Calculated properties

PtSSe (#156) (P3m1 ordered phase, 25% dissimilar pairs) was studied in MACE-MPA-0+D3(BJ) (machine-learned potential), where its average volume per atom equals 20.4 A^3/atom.

NbSiC2 (#160) ([1-100] axis strained uniaxially by -0.75%) was studied in DFT-PBEsol, where its average volume per atom equals 12.1 A^3/atom.

Be2MgAs2 (#164) was studied in PET-OMat-S (machine-learned potential), where its average volume per atom equals 16.1 A^3/atom.

SnZrSr2O6 (#123) was studied in DFT-PBEsol, where its average volume per atom equals 13.8 A^3/atom.

HfMoN2 (P-3m1) (+0.8% biaxial strain in the (10-10) plane) was studied in DFT-PBE, where its average volume per atom equals 11.1 A^3/atom.

Within DFT (r2SCAN), HgInNaGd (#129) is found to have an average volume per atom of 25.3 A^3/atom.

Ba4Se3S (#221) was studied in DFT-PBE, where its average volume per atom equals 36.0 A^3/atom.

MgSiS3 (Cm) (at 1.5 GPa) was studied in rVV10, where its average volume per atom equals 20.8 A^3/atom.

Within RPBE, Cd2SSe (#115) is found to have an average volume per atom of 28.5 A^3/atom.

Co3Ta2Ge (#194) was studied in DFT-PBE, where its average volume per atom equals 13.2 A^3/atom.

Within DFT-PBEsol, Ba2MnCoO6 (P4/mmm) is found to have an average volume per atom of 11.7 A^3/atom.

Experimentally, unstrained PbTiO3 (P4mm) has a volume of 12.63 Å³/atom (diffraction). tetragonal lead titanium oxide (under biaxial strain of +1% in the (110) plane) was studied in PET-MAD-S 1.6 (machine-learned potential), where its average volume per atom equals 13.3 A^3/atom.

SnTi2Pb3O9 (#6) (under biaxial strain of +2.25% in the (001) plane) was studied in LAK, where its average volume per atom equals 13.9 A^3/atom.

alpha-sodium metaaluminate (#166) (under biaxial strain of -1.2% in the (0001) plane) was studied in PBE+D3, where its average volume per atom equals 9.3 A^3/atom.

Ba2SI2 (#72) ([010] axis strained uniaxially by -3%) was studied in PET-MAD-S 1.6 (machine-learned potential), where its average volume per atom equals 44.1 A^3/atom.

Zr4As5P3 (#6) was studied in PET-OMat-S (machine-learned potential), where its average volume per atom equals 18.4 A^3/atom.

Zn3CdS2Te2 (#35) (P2 ordered phase) was studied in Stillinger-Weber (force field), where its average volume per atom equals 25.3 A^3/atom.

BeZnO2 (P3m1) was studied in AM05, where its average volume per atom equals 9.3 A^3/atom.

Within DFT-PBE, Si2GeO6 (C222) (-3% biaxial strain in the (100) plane) is found to have an average volume per atom of 14.4 A^3/atom.

Within LAK, Ta2VN3 (P-6) is found to have an average volume per atom of 11.0 A^3/atom.

AgNaClBr (#160) (under biaxial strain of +1.5% in the (0001) plane) was studied in PET-OMat-S (machine-learned potential), where its average volume per atom equals 24.8 A^3/atom.

Measurements on PdMg (Pm-3m) find a volume of 15.19 Å³/atom (diffraction). CsCl-type PdMg was studied in DFT (LDA), where its average volume per atom equals 15.0 A^3/atom.

Experimentally, YOF (R-3m) has a volume of 13.10 Å³/atom (diffraction). rhombohedral YOF (R-3m) was studied in PET-OMat-S (machine-learned potential), where its average volume per atom equals 13.4 A^3/atom.

CoMg3Ba4F16 (#8) was studied in PBE+U, where its average volume per atom equals 15.2 A^3/atom.

Within DFT-PBEsol, Fe9MnPtPd (Pm) is found to have an average volume per atom of 11.9 A^3/atom.

When unstrained InTe (Fm-3m) is measured, the volume is 29.22 Å³/atom (diffraction). InTe (P-6m2) (-1.5% biaxial strain in the (0001) plane) was studied in PET-OMat-S+D3(BJ) (machine-learned potential), where its average volume per atom equals 34.5 A^3/atom.

Within PET-OMat-S (machine-learned potential), InGaAlN3 (Cm) (+2.4% biaxial strain in the (010) plane) is found to have an average volume per atom of 13.2 A^3/atom.

When unstrained Pr2O3 (P321) is measured, the volume is 15.40 Å³/atom (diffraction). Within DFT-PBEsol, praseodymium sesquioxide (Pr2O3) (#164) ([1-100] axis strained uniaxially by +1.5%) is found to have an average volume per atom of 14.6 A^3/atom.

Within r2SCAN+rVV10, CuSn2ZnO4 (Imm2) (at 3 GPa) is found to have an average volume per atom of 15.2 A^3/atom.

Experiment gives LaTe (Fm-3m) a volume of 33.32 Å³/atom (diffraction). rock-salt lanthanum monotelluride (#225) was studied in PET-MAD-S 1.6 (machine-learned potential), where its average volume per atom equals 33.5 A^3/atom.

Measurements on unstrained CuMgSb (F-43m) find a volume of 19.55 Å³/atom (diffraction). half-Heusler CuMgSb (under biaxial strain of +1.5% in the (001) plane) was studied in PET-MAD-S 1.6 (machine-learned potential), where its average volume per atom equals 20.0 A^3/atom.

Measurements on Ga2O3 (C2/m) find a volume of 10.44 Å³/atom (273 K, diffraction). Within DFT (r2SCAN), α-Ga2O3 (R-3c) is found to have an average volume per atom of 9.6 A^3/atom.